{"compound": "Sn2V", "space_group": "Fddd", "expt.": "volume 20.24 Å³/atom (diffraction)", "method": "GGA-PBEsol", "volume [Å³ per atom]": 19.6}
{"compound": "NaLiCu2Se2", "space_group": "P4mm", "method": "PET-OMat-S (machine-learned potential)", "volume [Å³ per atom]": 18.0}
{"compound": "SiGe7", "space_group": "Cm", "method": "GFN1-xTB (tight binding)", "volume [Å³ per atom]": 24.0}
{"compound": "β-Co", "expt.": "volume 11.17 Å³/atom (diffraction)", "method": "RPBE", "volume [Å³ per atom]": 11.3}
{"compound": "Na2Mg3P2S", "space_group": "P4/mmm", "system": "biaxially strained by -2.4% in the (001) plane", "method": "SevenNet-0 (machine-learned potential)", "volume [Å³ per atom]": 18.7}
{"compound": "B12GeC2", "space_group": "Cm", "system": "+1.2% uniaxial strain along [001]", "method": "GGA-PBEsol", "volume [Å³ per atom]": 8.1}
{"compound": "AgCuRu", "space_group": "I4mm", "method": "GGA-PBEsol", "volume [Å³ per atom]": 13.8}
{"compound": "Ta3CN2", "space_group": "Amm2", "system": "+2.25% uniaxial strain parallel to [010]", "method": "PET-OMat-S (machine-learned potential)", "volume [Å³ per atom]": 11.9}
{"compound": "CdO", "space_group": "Fm-3m", "system": "-0.8% uniaxial strain parallel to [110]", "expt.": "unstrained CdO (Fm-3m): volume 12.95 Å³/atom (diffraction)", "method": "PET-OMat-S (machine-learned potential)", "volume [Å³ per atom]": 13.7}
{"compound": "Zr2CS MAX phase", "space_group": "P63/mmc", "expt.": "volume 15.12 Å³/atom (diffraction)", "method": "GGA-PBEsol", "volume [Å³ per atom]": 15.0}
{"compound": "GeSnO4", "space_group": "Cmmm", "method": "GGA-PBEsol", "volume [Å³ per atom]": 10.8}
{"compound": "C2Si", "space_group": "P3m1", "method": "CHGNet 0.3.0 (machine-learned potential)", "volume [Å³ per atom]": 8.7}
{"compound": "ScGa2AlO6", "space_group": "Cm", "method": "MACE-MPA-0 (machine-learned potential)", "volume [Å³ per atom]": 10.7}
{"compound": "rock-salt VC", "space_group": "Fm-3m", "system": "at 3 GPa", "expt.": "VC (Fm-3m) at ambient pressure: volume 9.14 Å³/atom (diffraction)", "method": "GFN1-xTB (tight binding)", "volume [Å³ per atom]": 8.7}
{"compound": "SnAsGe2", "space_group": "Pmm2", "method": "PET-OMat-S (machine-learned potential)", "volume [Å³ per atom]": 22.1}
{"compound": "delafossite CoPdO2", "space_group": "R-3m", "system": "-1.5% uniaxial strain parallel to [1-100]", "method": "CHGNet 0.3.0 (machine-learned potential)", "volume [Å³ per atom]": 10.7}
{"compound": "Nb2ZrHf2N5", "space_group": "Immm", "method": "PET-OMAD-S (machine-learned potential)", "volume [Å³ per atom]": 11.1}
{"compound": "Mo4SSe3Te4", "space_group": "P3m1", "system": "biaxially strained by +1.6% in the (0001) plane", "method": "PET-OMat-S+D3(BJ) (machine-learned potential)", "volume [Å³ per atom]": 22.1}
{"compound": "AlInCo4Fe2", "space_group": "R-3m", "method": "SevenNet-l3i5 (machine-learned potential)", "volume [Å³ per atom]": 12.5}
{"compound": "h-ScN", "expt.": "ScN (Fm-3m): volume 10.94 Å³/atom (diffraction)", "method": "DFT-LDA", "volume [Å³ per atom]": 12.8}
{"compound": "AlIn3P3As", "space_group": "Aem2", "method": "GGA-PBEsol", "volume [Å³ per atom]": 24.7}
{"compound": "B1 InN", "expt.": "InN (P63mc): volume 15.39 Å³/atom (diffraction)", "method": "RPBE", "volume [Å³ per atom]": 13.5}
{"compound": "Sr2RbAsBr2", "space_group": "P-6m2", "method": "GGA-PBEsol", "volume [Å³ per atom]": 34.2}
{"compound": "Ca2AsF", "space_group": "R-3m", "system": "at 10 GPa", "method": "GGA-PBEsol", "volume [Å³ per atom]": 17.8}